Computed values

According to DFT (r2SCAN), Sr<sub>2</sub>InTaO<sub>6</sub> [R-3] has a cell volume per atom of 13.4 A^3/atom. When Sr2InTaO6 (C2/m) is measured, the volume is 13.61 Å³/atom (diffraction). According to DFT (r2SCAN), CsRbAg<sub>2</sub>H<sub>4</sub> [I-4] has a cell volume per atom of 18.6 A^3/atom. According to DFT (r2SCAN), RbInSn<sub>2</sub> [P2<sub>1</sub>2<sub>1</sub>2<sub>1</sub>] has a cell volume per atom of 33.4 A^3/atom. At the DFT (r2SCAN) level, Na<sub>2</sub>PtH<sub>6</sub> [Fm-3m] shows a cell volume per atom of 10.7 A^3/atom. At the DFT (r2SCAN) level, LiNi<sub>2</sub>Si [Fm-3m] shows a cell volume per atom of 10.3 A^3/atom. According to r2SCAN+rVV10, Ti<sub>3</sub>Ta<sub>6</sub>C<sub>7</sub>Br<sub>2</sub> [P3m1] has a cell volume per atom of 12.9 A^3/atom. At the DFT (r2SCAN) level, potassium iron disulfide [C2/c] shows a cell volume per atom of 25.0 A^3/atom. As measured, KFeS2 (C2/c) has a volume of 24.80 Å³/atom (diffraction). At the DFT (r2SCAN) level, Hf2Al3C4 [P3m1] shows a cell volume per atom of 11.8 A^3/atom. According to DFT (r2SCAN), CrNbN [P4/nmm] has a cell volume per atom of 11.3 A^3/atom. Measurements on it find a volume of 11.36 Å³/atom (diffraction). At the r2SCAN+D4 level, zinc phosphorus triselenide [R-3] shows a cell volume per atom of 22.9 A^3/atom. According to r2SCAN+rVV10, RbScI3 [P63/mmc] has a cell volume per atom of 38.8 A^3/atom. According to r2SCAN+rVV10, Mg<sub>2</sub>ZrI<sub>6</sub> [P2<sub>1</sub>/m] has a cell volume per atom of 33.5 A^3/atom.